r2SCAN meta-GGA predicts that Li2SmSbSe4 (P2/m) (remark: 4f levels left out) has a calculated VBM–CBM gap of 1.31 eV. HSE06 hybrid DFT predicts that CsHIBr (Pm) has a calculated VBM–CBM gap of 4.95 eV. HSE06 hybrid DFT predicts that SrAgF4 (I4/mcm) has a calculated VBM–CBM gap of 3.16 eV. HSE06 hybrid DFT gives LaBi2O4Se (P4/mmm) a calculated VBM–CBM gap of 0.00 eV. HSE06 hybrid DFT predicts that Pm4N2S3 (C2/m) (remark: 4f levels left out) has a calculated VBM–CBM gap of 2.09 eV. HSE06 hybrid DFT gives P2Te3O11 (P2_1/c) a calculated VBM–CBM gap of 4.87 eV. GW (G0W0 from r2SCAN) predicts that Ba3Sc2Ge4O14 (C2) has a calculated VBM–CBM gap of 5.46 eV. HSE06 hybrid DFT predicts that C5H5F5O2Zn (P-1) has a calculated VBM–CBM gap of 4.41 eV. HSE06 hybrid DFT gives RaMn2O(PO4)2 (C2) a calculated VBM–CBM gap of 3.37 eV. r2SCAN meta-GGA predicts that Zr3NbZn2 (P4/mmm) has a calculated VBM–CBM gap of 0.00 eV. Experiment gives CaZn2N2 (P-3m1) a band gap of 1.9 eV (crystalline CaZn2N2, powder, 300 K, optical absorption). HSE06 hybrid DFT predicts that CaZn2N2 (P-3m1) has a calculated VBM–CBM gap of 1.89 eV. HSE06 hybrid DFT predicts that NaHg2AcF8 (P2/m) has a calculated VBM–CBM gap of 4.18 eV. HSE06 hybrid DFT predicts that ZrTaVO6 (P42nm) has a calculated VBM–CBM gap of 3.00 eV. HSE06 hybrid DFT gives Ta3TeI3Br4 (P3m1) a calculated VBM–CBM gap of 1.44 eV. HSE06 hybrid DFT gives LiTl3F6 (Fm-3m) a calculated VBM–CBM gap of 4.31 eV. HSE06 hybrid DFT predicts that Sr2BeO3 (Cmce) has a calculated VBM–CBM gap of 5.50 eV. HSE06 hybrid DFT predicts that C14H26CoO20S2 (P-1) has a calculated VBM–CBM gap of 3.59 eV. HSE06 hybrid DFT gives Li4RhNbO6 (C2) a calculated VBM–CBM gap of 3.86 eV. HSE06 hybrid DFT gives YAg3Ni4O12 (Im-3) a calculated VBM–CBM gap of 0.00 eV. r2SCAN meta-GGA gives Ca2NiPt3Si4 (P-4m2) a calculated VBM–CBM gap of 0.00 eV. r2SCAN+rVV10 predicts that KMg4Bi3 (P4/mmm) has a calculated VBM–CBM gap of 0.67 eV. HSE06 hybrid DFT gives Tl2MgMnO6 (R3) a calculated VBM–CBM gap of 2.43 eV. HSE06 hybrid DFT gives FeNiPt4 (Cmmm) a calculated VBM–CBM gap of 0.00 eV. HSE06 hybrid DFT predicts that Rb4U3NpO12 (I4/mmm) has a calculated VBM–CBM gap of 3.09 eV. r2SCAN meta-GGA predicts that La2Ir4CuGa3 (P-4m2) has a calculated VBM–CBM gap of 0.00 eV. HSE06 hybrid DFT predicts that ZnInAlTe4 (I-4) has a calculated VBM–CBM gap of 1.90 eV. r2SCAN meta-GGA gives La2Ir2Zn3 (C2/m) a calculated VBM–CBM gap of 0.00 eV. r2SCAN+rVV10 gives C14H14IN3O2 (P-1) a calculated VBM–CBM gap of 3.43 eV. HSE06 hybrid DFT predicts that Cs3NbBr7 (Cm) has a calculated VBM–CBM gap of 1.57 eV. HSE06 hybrid DFT predicts that CaNi2GeSi (I4mm) has a calculated VBM–CBM gap of 0.00 eV. HSE06 hybrid DFT gives Cu2Se3S (Pm) a calculated VBM–CBM gap of 0.00 eV. r2SCAN meta-GGA gives La6PdAl2 (P-62m) a calculated VBM–CBM gap of 0.00 eV.